DFT results

trigonal Ag2CuSn in P3m1 was studied in SevenNet-0 (machine-learned potential) (remark: without LO-TO splitting), where its highest zone-center phonon equals 169 cm⁻¹.

tetragonal Li2ZnO4 in I41/amd was studied in PBEsol (remark: without LO-TO splitting), where its highest zone-center phonon equals 549 cm⁻¹.

Within PET-MAD-S 1.6+D3(BJ) (machine-learned potential), tetragonal Rb2CdF2Cl2 in P4/mmm (remark: without LO-TO splitting) is found to have a highest zone-center phonon of 354 cm⁻¹.

orthorhombic Ag6AlSb in Pmm2 was studied in PET-OMAD-S (machine-learned potential) (remark: without LO-TO splitting), where its highest zone-center phonon equals 209 cm⁻¹.

Within PBEsol, rhombohedral GaAlAsSb in R3m (applied [0001]–[1-100] shear of +4.5%) (remark: without LO-TO splitting) is found to have a highest zone-center phonon of 351 cm⁻¹.

Within PET-OMat-S (machine-learned potential), zincblende ZnO (+1.5% strain applied along the [111] axis) (remark: without LO-TO splitting) is found to have a highest zone-center phonon of 357 cm⁻¹. Experiment gives ZnO (P63mc) a highest zone-centre phonon of 552 cm⁻¹ (the silent B1 mode, at 10 K, by inelastic neutron scattering, on a single crystal).

Within PET-OMat-S (machine-learned potential), trigonal InGaP2 in P3m1 (+1.6% (0001) biaxial strain, out-of-plane dimension fixed) (remark: without LO-TO splitting) is found to have a highest zone-center phonon of 330 cm⁻¹. As measured, unstrained InGaP2 (alloy, F-43m) has a highest zone-centre phonon of 372 cm⁻¹ (infrared transmission).

cubic InTe in Fm-3m (external pressure of 3 GPa) was studied in PBE (remark: without LO-TO splitting), where its highest zone-center phonon equals 96 cm⁻¹.